Simulation summary

scandium hafnium phosphide ScHf2P (Cmcm, no. 63)
functional: r2SCAN
ρ_calc: 9.207 g/cm3
mean nearest-neighbour distance: 2.678 Å
unit cell dimension a: 3.521 Å
unit-cell parameter b: 10.63 Å
unit-cell parameter c: 8.341 Å
mean nearest-neighbour (NN) distance of phosphorus for a coordination number of 9: 2.770 Å

Na2SrSeS (P3m1), 1 + 1 superlattice
functional: HSE06
ρ_calc: 3.098 g/cm3
mean nearest-neighbour distance: 2.868 Å
unit cell dimension a: 4.526 Å
unit-cell parameter c: 7.392 Å
mean nearest-neighbour (NN) distance of selenium for a coordination number of 7: 2.994 Å
mean nearest-neighbour (NN) distance of sulfur for a coordination number of 7: 2.931 Å

yttrium silicide YSi3 (Cmcm, no. 63)
functional: r2SCAN
ρ_calc: 3.774 g/cm3
mean nearest-neighbour distance: 2.492 Å
unit cell dimension a: 3.858 Å
unit-cell parameter b: 21.01 Å
unit-cell parameter c: 3.759 Å
mean nearest-neighbour (NN) distance of silicon for a coordination number of 2: 2.465 Å

ordered Sn0.5Ge0.5S (Pmc21, no. 26), 3/3 superlattice
functional: r2SCAN+rVV10
ρ_calc: 4.618 g/cm3
mean nearest-neighbour distance: 2.491 Å
unit cell dimension a: 11.33 Å
unit-cell parameter b: 4.451 Å
unit-cell parameter c: 10.93 Å
mean nearest-neighbour (NN) distance of tin for a coordination number of 3: 2.637 Å

delafossite silver aluminate (R-3m, no. 166)
functional: HSE06
ρ_calc: 6.279 g/cm3
mean nearest-neighbour distance: 1.966 Å
unit cell dimension a: 2.888 Å
unit-cell parameter c: 18.33 Å
mean nearest-neighbour (NN) distance of aluminum for a coordination number of 6: 1.920 Å
experiment: a = 2.89, c = 18.27 Å (3-layer polytype, powder)

Zn2SeS (P3m1), 4 + 4 superlattice
functional: r2SCAN
ρ_calc: 4.754 g/cm3
mean nearest-neighbour distance: 2.375 Å
unit cell dimension a: 3.903 Å
unit-cell parameter c: 25.60 Å
mean nearest-neighbour (NN) distance of sulfur for a coordination number of 4: 2.361 Å
mean nearest-neighbour (NN) distance of selenium for a coordination number of 4: 2.428 Å

NbAsP (P2/m), 1 + 1 superlattice
functional: r2SCAN
ρ_calc: 6.426 g/cm3
mean nearest-neighbour distance: 2.527 Å
unit cell dimension a: 7.701 Å
unit-cell parameter b: 3.355 Å
unit-cell parameter c: 8.583 Å
lattice angle β of the conventional cell: 112.1 °

rutile NbO2 (P42/mnm)
functional: r2SCAN
ρ_calc: 5.873 g/cm3
mean nearest-neighbour distance: 2.006 Å
unit cell dimension a: 4.939 Å
unit-cell parameter c: 2.895 Å
mean nearest-neighbour (NN) distance of niobium for a coordination number of 6: 2.052 Å
experiment: density 5.9 g/cm³ (rutile type), a = 4.84 Å (rutile)

Ga2AsSb (R-3m)
functional: PBEsol
ρ_calc: 6.688 g/cm3
mean nearest-neighbour distance: 2.699 Å
unit cell dimension a: 3.800 Å
unit-cell parameter c: 20.02 Å
mean nearest-neighbour (NN) distance of arsenic for a coordination number of 6: 2.637 Å

Nb2C (P-3m1)
functional: r2SCAN
ρ_calc: 7.755 g/cm3
mean nearest-neighbour distance: 2.198 Å
unit cell dimension a: 3.133 Å
unit-cell parameter c: 4.983 Å
mean nearest-neighbour (NN) distance of niobium for a coordination number of 3: 2.198 Å
experiment: density 7.85 g/cm³ (Mo2C type, x-ray), a = 3.122, c = 4.964 Å (Mo2C type)

MnCo3Al4 (P4/mmm)
functional: PBEsol
ρ_calc: 6.102 g/cm3
mean nearest-neighbour distance: 2.455 Å
unit cell dimension a: 2.819 Å
unit-cell parameter c: 11.63 Å
mean nearest-neighbour (NN) distance of aluminum for a coordination number of 8: 2.468 Å

Au4TiCu (Amm2), 1 + 1 superlattice
functional: PBEsol
ρ_calc: 15.67 g/cm3
mean nearest-neighbour distance: 2.773 Å
unit cell dimension a: 3.965 Å
unit-cell parameter b: 3.962 Å
unit-cell parameter c: 12.13 Å
mean nearest-neighbour (NN) distance of copper for a coordination number of 12: 2.812 Å

intermetallic La2FeRuAl6 (P4/mmm, no. 123), 1/1 superlattice
functional: r2SCAN
ρ_calc: 4.963 g/cm3
mean nearest-neighbour distance: 2.488 Å
unit cell dimension a: 4.641 Å
unit-cell parameter c: 9.266 Å
mean nearest-neighbour (NN) distance of ruthenium for a coordination number of 6: 2.342 Å
mean nearest-neighbour (NN) distance of iron for a coordination number of 6: 2.296 Å

nickel silicide Ni4Si (Cmmm, no. 65)
functional: r2SCAN
ρ_calc: 7.622 g/cm3
mean nearest-neighbour distance: 2.251 Å
unit cell dimension a: 3.628 Å
unit-cell parameter b: 8.888 Å
unit-cell parameter c: 3.552 Å
mean nearest-neighbour (NN) distance of nickel for a coordination number of 2: 2.253 Å

TaSeS (R-3m, no. 166), 4/4 superlattice
functional: r2SCAN+D3(BJ)
ρ_calc: 7.671 g/cm3
mean nearest-neighbour distance: 2.528 Å
unit cell dimension a: 3.420 Å
unit-cell parameter c: 74.88 Å
mean nearest-neighbour (NN) distance of selenium for a coordination number of 3: 2.581 Å
mean nearest-neighbour (NN) distance of sulfur for a coordination number of 3: 2.477 Å

TaNbCo8Cu2 (P-4m2), 2 + 2 superlattice
functional: r2SCAN
ρ_calc: 9.989 g/cm3
mean nearest-neighbour distance: 2.470 Å
unit cell dimension a: 4.681 Å
unit-cell parameter c: 13.24 Å
mean nearest-neighbour (NN) distance of niobium for a coordination number of 16: 2.778 Å
mean nearest-neighbour (NN) distance of tantalum for a coordination number of 16: 2.772 Å

intermetallic Mn10FeCo (Cmmm, no. 65), 2/2 superlattice
functional: PBEsol
remark: doubtful
ρ_calc: 8.691 g/cm3
mean nearest-neighbour distance: 2.433 Å
unit cell dimension a: 3.486 Å
unit-cell parameter b: 10.60 Å
unit-cell parameter c: 13.74 Å
mean nearest-neighbour (NN) distance of cobalt for a coordination number of 12: 2.444 Å

Ta2Rh2Cu2Ni3Pt3 (R3m), 1 + 1 superlattice
functional: r2SCAN
ρ_calc: 14.52 g/cm3
mean nearest-neighbour distance: 2.452 Å
unit cell dimension a: 5.028 Å
unit-cell parameter c: 22.82 Å
mean nearest-neighbour (NN) distance of nickel for a coordination number of 6: 2.444 Å
mean nearest-neighbour (NN) distance of platinum for a coordination number of 6: 2.504 Å

ordered Zr0.5Ti0.5Te (P-6m2, no. 187), 1/1 superlattice
functional: r2SCAN
ρ_calc: 7.177 g/cm3
mean nearest-neighbour distance: 2.835 Å
unit cell dimension a: 3.744 Å
unit-cell parameter c: 7.513 Å
mean nearest-neighbour (NN) distance of zirconium for a coordination number of 6: 2.924 Å
mean nearest-neighbour (NN) distance of titanium for a coordination number of 6: 2.805 Å

BaSrCaIn2Sb4 (P21/m), 2 + 2 superlattice
functional: r2SCAN
ρ_calc: 5.407 g/cm3
mean nearest-neighbour distance: 3.043 Å
unit cell dimension a: 7.968 Å
unit-cell parameter b: 4.720 Å
unit-cell parameter c: 16.22 Å
lattice angle β of the conventional cell: 98.61 °

KSbSTe (P21/m)
functional: PBEsol
ρ_calc: 4.449 g/cm3
mean nearest-neighbour distance: 2.877 Å
unit cell dimension a: 7.363 Å
unit-cell parameter b: 4.235 Å
unit-cell parameter c: 8.076 Å
lattice angle β of the conventional cell: 108.2 °

intermetallic TaFe2Ni2Zn (P-4m2, no. 115), 2/2 superlattice
functional: PBEsol
ρ_calc: 11.06 g/cm3
mean nearest-neighbour distance: 2.436 Å
unit cell dimension a: 4.643 Å
unit-cell parameter c: 6.623 Å
mean nearest-neighbour (NN) distance of iron for a coordination number of 6: 2.319 Å
mean nearest-neighbour (NN) distance of nickel for a coordination number of 6: 2.338 Å

yttrium hafnium carbide YHf2C3 (P-3m1, no. 164)
functional: r2SCAN
ρ_calc: 9.820 g/cm3
mean nearest-neighbour distance: 2.345 Å
unit cell dimension a: 3.360 Å
unit-cell parameter c: 8.335 Å
mean nearest-neighbour (NN) distance of carbon for a coordination number of 6: 2.389 Å

ordered In0.5Ga0.5P (P3m1, no. 156), 1/1 superlattice
functional: r2SCAN
ρ_calc: 4.460 g/cm3
mean nearest-neighbour distance: 2.413 Å
unit cell dimension a: 4.000 Å
unit-cell parameter c: 6.621 Å
mean nearest-neighbour (NN) distance of indium for a coordination number of 4: 2.515 Å
mean nearest-neighbour (NN) distance of gallium for a coordination number of 4: 2.410 Å

intermetallic Au2Zn3Cu3 (Pmmm, no. 47), 1/1 superlattice
functional: r2SCAN
ρ_calc: 11.69 g/cm3
mean nearest-neighbour distance: 2.650 Å
unit cell dimension a: 3.668 Å
unit-cell parameter b: 3.892 Å
unit-cell parameter c: 7.767 Å
mean nearest-neighbour (NN) distance of copper for a coordination number of 12: 2.693 Å

Ba2Au2GaSn (P21/c), 2 + 2 superlattice
functional: r2SCAN
ρ_calc: 8.633 g/cm3
mean nearest-neighbour distance: 2.970 Å
unit cell dimension a: 9.958 Å
unit-cell parameter b: 8.057 Å
unit-cell parameter c: 8.219 Å
lattice angle β of the conventional cell: 90.32 °

Ti2TaMoGeSi (P4mm), 1 + 1 superlattice
functional: r2SCAN
ρ_calc: 8.476 g/cm3
mean nearest-neighbour distance: 2.593 Å
unit cell dimension a: 3.579 Å
unit-cell parameter c: 7.239 Å
mean nearest-neighbour (NN) distance of tantalum for a coordination number of 5: 2.637 Å
mean nearest-neighbour (NN) distance of molybdenum for a coordination number of 5: 2.636 Å

LaAgIn3 (I4mm)
functional: r2SCAN
ρ_calc: 7.668 g/cm3
mean nearest-neighbour distance: 2.857 Å
unit cell dimension a: 4.590 Å
unit-cell parameter c: 12.15 Å
mean nearest-neighbour (NN) distance of silver for a coordination number of 5: 2.747 Å

intermetallic YAuCd (P4/mmm, no. 123)
functional: r2SCAN
ρ_calc: 9.898 g/cm3
mean nearest-neighbour distance: 3.046 Å
unit cell dimension a: 3.726 Å
unit-cell parameter c: 9.624 Å
mean nearest-neighbour (NN) distance of yttrium for a coordination number of 10: 3.126 Å

ZnGa2Se2S2 (Cmm2, no. 35), 1/1 superlattice
functional: HSE06
ρ_calc: 4.480 g/cm3
mean nearest-neighbour distance: 2.348 Å
unit cell dimension a: 7.474 Å
unit-cell parameter b: 7.645 Å
unit-cell parameter c: 5.538 Å
mean nearest-neighbour (NN) distance of selenium for a coordination number of 3: 2.429 Å

YCoFeSiGe (Pmn21, no. 31), 2/2 superlattice
functional: r2SCAN
ρ_calc: 6.694 g/cm3
mean nearest-neighbour distance: 2.417 Å
unit cell dimension a: 3.943 Å
unit-cell parameter b: 7.898 Å
unit-cell parameter c: 9.699 Å
mean nearest-neighbour (NN) distance of germanium for a coordination number of 5: 2.356 Å

intermetallic Ti2CuZn3 (R-3m, no. 166)
functional: r2SCAN
ρ_calc: 6.838 g/cm3
mean nearest-neighbour distance: 2.614 Å
unit cell dimension a: 4.977 Å
unit-cell parameter c: 12.07 Å
mean nearest-neighbour (NN) distance of copper for a coordination number of 6: 2.472 Å